Q: What does DFT-LDA give for Cu₂ZnPbS₄ [I4̄, no. 82]?
A: The volume is 19.6 Å³ per atom.

Task: estimate the DFT (PBEsol) result for ZnNi3O4 [R-3m] (+2% biaxial strain in the (0001) plane).
Answer: volume 9.1 Å³ per atom

Task: estimate the revPBE result for TiO₂ [P3₁21, no. 152] (remark: doubtful: this method may have relaxed the cell to another structure than the given one).
Answer: volume 18.5 Å³ per atom
When TiO2 (P42/mnm) is measured, the volume is 10.41 Å³/atom (diffraction).

Task: estimate the MACE-MPA-0 (machine-learned potential) result for Na₂BiSbO₆ [R3, no. 146].
Answer: volume 12.9 Å³ per atom

Q: What does DFT-LDA give for CrWB₂ [Amm2, no. 38]?
A: The volume is 9.1 Å³ per atom.

Q: What does DFT (PBEsol) give for ZrTi₂N₃ [P3̄m1, no. 164]?
A: The volume is 10.1 Å³ per atom.

Q: What does DFT (PBEsol) give for CdMgTe2 [P-4m2]?
A: The volume is 33.8 Å³ per atom.

Q: What does DFT (PBEsol) give for La₅Ge₃ [P6₃/mcm, no. 193]?
A: The volume is 29.1 Å³ per atom.

Q: What does PET-OMat-S (machine-learned potential) give for Cr2Nb2C3Si [P3m1]?
A: The volume is 11.3 Å³ per atom.

Task: estimate the r2SCAN meta-GGA result for LaTaO₄ [P2/c, no. 13].
Answer: volume 13.8 Å³ per atom
Experiment gives LaTaO4 (Cmc21) a volume of 13.61 Å³/atom (diffraction).

Q: What does DFT (PBE) give for WRu [R-3m]?
A: The volume is 15.1 Å³ per atom.

Task: estimate the PBE+D3(BJ) result for AlB₅N₆ [P6̄m2, no. 187].
Answer: volume 10.2 Å³ per atom